Calculated properties

Calculations on Ga1 O6 Sb1 Ti1 (Imm2) with r²SCAN+rVV10 yield a mean atomic volume of 10.6 Å³ per atom.

Calculations on dizirconium carbide (P3̄m1) with r2SCAN yield a mean atomic volume of 17.4 Å³ per atom.

Experimentally, TaO2 (I41/a) has a volume of 11.31 Å³/atom (diffraction). Calculations on tantalum dioxide (P2₁/c) with r²SCAN+rVV10 yield a mean atomic volume of 11.6 Å³ per atom.

Calculations on Nb1 O5 Y2 (P1̄) with r2SCAN yield a mean atomic volume of 13.3 Å³ per atom.